Calculated properties

crystal & space group & expt. & theory & volume [Å³/atom] \\
\hline
monoclinic NaCaScSe$_{3}$ & C2/m & - & HSE06 & 23.8 \\
scheelite-type hafnium silicate & I4$_{1}$/a & HfSiO4 (I41/amd): volume 10.73 Å³/atom (diffraction) & PBE0 & 9.7 \\
hexagonal ThPt$_{3}$Al$_{2}$ & P6/mmm & - & r²SCAN & 17.9 \\
triclinic TiSn$_{4}$O$_{10}$ & P$\bar{1}$ & - & r²SCAN & 11.8 \\
orthorhombic ZrTa$_{2}$O$_{7}$ & Pnna & - & r²SCAN & 12.3 \\
tetragonal Ir$_{4}$B$_{3}$H & I4/mcm & - & PBEsol & 10.2 \\
tetragonal Mg$_{2}$TiSnAs$_{4}$ & I$\bar{4}$2m & - & HSE06+D3 & 25.3 \\
hexagonal La$_{3}$CdAlS$_{7}$ & P6$_{3}$ & - & r²SCAN & 23.6 \\
RbHf4Ta2N9 & Cmmm & - & r²SCAN & 13.2 \\
tetragonal MnTiO$_{4}$ & P4/m & - & r2SCAN+U & 12.1 \\
AgCd26Se26At & Cm & - & HSEsol & 28.3 \\
monoclinic CaSc$_{4}$O$_{6}$ & C2/m & - & r²SCAN & 11.6 \\
Al4 C3 N1 Sm1 & C2/m & - & r²SCAN & 12.2 \\
tetragonal NiPt$_{5}$GaAl & P4/mmm & - & r²SCAN & 14.2 \\
tetragonal Hf$_{2}$Ti$_{5}$Al$_{13}$ & P4/mmm & - & r²SCAN & 16.3 \\
rhombohedral Ba$_{4}$V$_{2}$O$_{8}$Te & R$\bar{3}$m & - & r²SCAN & 20.8 \\